According to PET-MAD-S 1.6 (machine-learned potential), In₃AuSb₄ in P4/mmm has a shear modulus (Hill average) of 19.04 GPa, a Young's modulus (Hill average) of 50.88 GPa, an elastic constant C11 of 81.37 GPa, an elastic constant C12 of 59.18 GPa, an elastic constant C13 of 19.71 GPa and an elastic constant C33 of 107.5 GPa.

According to rVV10, C₁₆H₂Br₂F₁₀N₄ in P1̄ (P = 6 GPa) has a calculated band gap of 1.41 eV.

According to rMS-RPBEl, Ni7PdAl4 in Pm (remark: doubtful: it includes the strain energy of another functional's geometry) has an energy of formation of -0.55 eV/atom.

According to HSE06, Ga3BP4 in I-42m has a calculated band gap of 1.91 eV.

At the PBEsol level, Sc₃CuSnSe₇ in P6₃ shows an energy of formation of -1.09 eV/atom.

According to OFR2, Cu₂HgSiS₄ in I4̄2m (P = 2 GPa) has a mean electron mass of 0.15 m_e.

According to rev-vdW-DF2, YHBrI in P3̄m1 has an energy of formation of -1.62 eV/atom.

According to HSE06, Nb₃V₂W₃ in Immm has an energy of formation of -0.02 eV/atom.

According to PET-OMat-S (machine-learned potential), ordered Hg₀.₆Zn₀.₄Te in Cm has an energy of formation of -0.28 eV/atom.

Measurements on MgTiO3 (R-3) find a bulk modulus of 161 GPa (single crystal, high-pressure single-crystal X-ray diffraction). According to SG4, magnesium titanium trioxide perovskite in Pnma has a bulk modulus of 193 GPa.

According to SevenNet-l3i5 (machine-learned potential), KZnN3O6 in R3 has a bulk modulus of 25 GPa.

At the optPBE-vdW level, Sc₃TeS₂ in P3̄m1 (P = 3 GPa) shows a density of states within about 0.4 eV of the Fermi level of 0.591 states/eV per atom.

At the evGW0@r²SCAN level, ordered Sr₂Mg₀.₅Zn₀.₅Sb₂ in Cm shows a calculated band gap of 1.38 eV.

According to r2SCAN, ordered NaSi₀.₇₅Ge₀.₂₅ in Pmm2 (ε_biax = -1% in the (010) plane) has a volume of 23.6 Å³/atom.

At the PBEsol level, BaLa₅Te₈ in I4̄ shows a density of states within about 0.4 eV of the Fermi level of 0.646 states/eV per atom, a shear modulus (Hill average) of 29.24 GPa, a Young's modulus (Hill average) of 74.26 GPa, an elastic constant C11 of 101.7 GPa, an elastic constant C12 of 30.28 GPa and an elastic constant C13 of 28.17 GPa.

In the lab, Mn3Sn (P63/mmc) shows a volume of 15.77 Å³/atom (diffraction). At the PET-OMat-S (machine-learned potential) level, Mn₃Sn in Pm3̄n (remark: not the ground state) shows a volume of 15.0 Å³/atom.

At the r2SCAN level, AlB3N4 in Amm2 shows a volume of 7.3 Å³/atom.

At the r²SCAN+rVV10 level, MnCrF₆ in R3̄ shows a volume of 11.4 Å³/atom.

At the AM05 level, MgTi₂C in R3̄m shows a volume of 15.1 Å³/atom.

At the rMS-RPBEl level, MoH3F3 in R3m (at 4 GPa) shows a calculated band gap of 2.92 eV.

At the r2SCAN level, In₄Al₂PSb₅ in P3m1 shows a volume of 31.6 Å³/atom.

According to PET-OMat-S (machine-learned potential), ZrRhCuIn in F4̄3m has a shear modulus (Hill average) of 29.41 GPa, a Young's modulus (Hill average) of 82.29 GPa, an elastic constant C11 of 150.0 GPa, an elastic constant C12 of 128.7 GPa, an elastic constant C44 of 56.37 GPa and a Poisson's ratio (Hill average) of 0.399.

According to r2SCAN, NiTi in P-3 (+3.38% shear strain between [0001] and [1-100]) has a density of states within about 0.4 eV of the Fermi level of 1.079 states/eV per atom, an energy relative to the unstrained cell of 2.166 meV/atom and a shear stress of 1.564 GPa.

According to r2SCAN, Ba₂Zr₂N₅ in P4/mmm (cell parameters taken from Ba₂Zr₂O₅) has a bulk modulus of 141 GPa.

According to r2SCAN, CsY5S8 in C2/m (-3.6% biaxial strain in the (001) plane, other dimensions held) has an energy relative to the unstrained cell of 29.47 meV/atom and a mean in-plane stress, positive in tension of -5.039 GPa.

According to r²SCAN+SOC, In7GaP5Sb3 in R3m (+1.5% biaxial strain in the (0001) plane) has a volume of 29.0 Å³/atom.

According to r2SCAN, Nb₃TaVN₅ in Cm (ε_biax = -1% in the (001) plane) has an energy relative to the unstrained cell of 4.921 meV/atom and a mean in-plane stress, positive in tension of -7.360 GPa.

At the HISS level, Ni₂AgCu₅ in Pmm2 (under uniaxial strain of -1% in the [100] direction) shows a calculated band gap of 0.00 eV.

At the r²SCAN-L level, Mn₂CoAl₃ in P4/mmm shows a density of states within about 0.2 eV of the Fermi level of 0.413 states/eV per atom, a spin polarisation near the Fermi level of -25.07 % and a largest spin moment on one atom of 2.450 μB.

In experiments on MnSi (P213) at ambient pressure, the band gap is 0 eV (a metal, no gap). At the v2-sregTM level, B20 manganese silicide (P = 10 GPa) shows a calculated band gap of 0.00 eV.

At the MACE-MPA-0 (machine-learned potential) level, MgBeZn₂Se₄ in Aem2 shows a shear modulus (Hill average) of 27.17 GPa, a Young's modulus (Hill average) of 70.70 GPa, a highest zone-centre vibration of the computed cell of 469.6 cm⁻¹, an energy relative to the I-42m order of 4.619 meV/atom, a Poisson's ratio (Hill average) of 0.301 and a longitudinal speed of sound in a polycrystal of 4.676 km/s.

At the optB88-vdW level, Al4BP5 in R3m shows a hole mass (harmonic mean over directions) of 0.344 m_e.